Simulation summary

Task: estimate the PET-OMAD-S (machine-learned potential) result for CuGaBTe4 (I-4).
Answer: c$_{44}$ 25.02 GPa

Q: What does DFT (r2SCAN) give for trigonal Li$_2$N$_2$Th (P$\bar{3}$, no. 147) (remark: without LO-TO splitting)?
A: The maximum zone-center phonon frequency (no LO-TO splitting) is 574 cm-1.

Q: What does DFT-PBE give for hexagonal FeLuO$_3$ (P6$_3$cm, no. 185) (-2.4% strain applied along the [0001] axis)?
A: The maximum atom-resolved spin moment is 3.426 Bohr magnetons, the E$_{strain}$ is 3.320 meV/atom and the σ (uniaxial, tension positive) is -3.956 GPa.
As measured, unstrained FeLuO3 (P63cm) has an ordered moment of 2.84 μB (for Fe, 6 K, neutron diffraction).

Q: What does PBE+D3(BJ) give for monoclinic ordered Ge$_{0.25}$Si$_{0.75}$O$_2$ (C2/m, no. 12)?
A: The reciprocal of the direction-averaged inverse hole effective mass is 1.276 m_e.